## Hg2 S1 Te1 (space group R3m, No. 160), same cell size and shape as Cd2STe
DFT (LDA) results
compression modulus: 57 GPa

## Bi1 Sb1 Se1 Te2, sheet, both in-plane lattice constants changed by +2%
DFT-PBEsol results
remark: doubtful
electron affinity: 4.77 eV

## cadmium antimonide CdSb (space group Pbca, No. 61), +0.75% equibiaxial strain in (001)
DFT (LDA) results
cell volume per atom: 27.8 Å3/atom
experiment: unstrained CdSb (Pbca): volume 28.46 Å³/atom (diffraction)

## Ti (space group Fm-3m)
DFT-PBEsol results
cell volume per atom: 16.8 Å3/atom
experiment: Ti (P63/mmc): volume 17.66 Å³/atom (diffraction)

## calcium zirconium silicide CaZrSi2 (space group Amm2, No. 38), -1% equibiaxial strain in (001)
DFT-PBEsol results
cell length a: 3.686 angstrom
b: 4.010 angstrom
unit cell dimension c: 10.38 angstrom
ρ: 4.056 g/cm^3
mean NN distance: 2.608 angstrom
minimum first-shell coordination distance d_min of Zr: 2.778 angstrom

## copper zinc oxide CuZn5O6 (space group P3m1, No. 156)
DFT-PBE results
net magnetization: 0.04 μ_B/atom

## rhombohedral KNbO3, uniaxial strain ∥ [11-20]: -0.5%
HSE06@PBE results
calculated direct band gap: 5.108 eV

## Ge1 O4 Ti1 (space group P6_3, No. 173), same cell size and shape as GeSiO4
DFT-HSE06 results
calculated band gap: 6.27 eV

## scandium aluminum oxide ScAl3O6 (space group R3, No. 146), -1% equibiaxial strain in (0001)
rSCAN results
me*: 2.59 m_0

## Pb3ZrTi2O9 (space group Pm)
DFT-PBE results
remark: doubtful
hole effective mass mh* harmonically averaged over directions: 0.520 m_0

## bismuth ruthenium iron oxide Bi2RuFeO6 (space group R3, No. 146)
PET-OMat-S (machine-learned potential) results
polycrystalline shear modulus in the Voigt-Reuss-Hill approximation: 33.01 GPa
modulus of elasticity (Hill average): 89.54 GPa
stiffness matrix element C11: 187.2 GPa
stiffness matrix element C12: 127.2 GPa
stiffness matrix element C13: 70.57 GPa
stiffness matrix element C33: 104.4 GPa

## Al1 B1 N1 Sb1 (space group P-6m2, No. 187)
PBE+D3(BJ) results
cell volume per atom: 16.1 Å3/atom

## niobium tungsten oxide Nb3WO8 (space group Immm, No. 71), external pressure of 10 GPa
DFT-PBEsol results
density of states within about 0.4 eV of the Fermi energy: 0.438 states/eV per atom

## Ge2 Hf1 O8 Ti1 (space group I-4m2, No. 119)
DFT-PBE results
ρ: 6.017 g/cm^3
mean NN distance: 1.825 angstrom
cell length a: 6.616 angstrom
unit cell dimension c: 6.300 angstrom
average Ti-site bond length (8 nearest neighbors): 2.150 angstrom

## niobium tungsten telluride NbWTe4, sheet, both in-plane lattice constants changed by +1.5%
PET-OMAD-S (machine-learned potential) results
remark: without LO-TO splitting
top zone-centre optical mode: 258 cm-1

## cubic perovskite PbZrO3
DFT (LDA) results
calculated band gap: 2.33 eV

## Al4 N3 P1 (space group P-43m, No. 215)
DFT (LDA) results
enthalpy of formation: -1.13 eV per atom

## InGa2AlSb4 (space group Pmm2), -2.25% biaxial strain in the (100) plane, other dimensions held
DFT-PBEsol results
E_strain: 12.48 meV/atom
mean in-plane stress σ∥ (positive = tensile): -3.019 GPa

## InGaZnO4 (space group R3m)
HSEsol results
calculated direct band gap: 2.897 eV
experiment: InGaZnO4 (R-3m): band gap 3.27 eV (powder, optical gap)

## indium gallium aluminum antimonide InGaAlSb3 (space group P3m1, No. 156)
DFT-PBE results
cell volume per atom: 32.2 Å3/atom

## Be3 Hg1 S3 Se1 (space group P3m1, No. 156)
PBE0@PBE results
calculated band gap: 2.88 eV

## tungsten niobium vanadium oxide WNb2VO8 (space group Pm, No. 6), uniaxial strain ∥ [100]: +3%
DFT-PBEsol results
cell length a: 4.962 angstrom
b: 2.840 angstrom
unit cell dimension c: 9.445 angstrom
ρ: 6.844 g/cm^3
mean NN distance: 1.976 angstrom
minimum first-shell coordination distance d_min of O: 1.910 angstrom

## hafnium niobium titanium silicide HfNbTi2Si4 (space group Pmmm, No. 47), external pressure of 2.5 GPa
DFT-PBEsol results
cell length a: 3.603 angstrom
b: 4.385 angstrom
unit cell dimension c: 7.569 angstrom
ρ: 6.659 g/cm^3
mean NN distance: 2.600 angstrom
minimum first-shell coordination distance d_min of Hf: 2.663 angstrom

## beta-AuCd
DFT (LDA) results
enthalpy of formation: -0.17 eV per atom
experiment: formation enthalpy -37.8 kJ/mol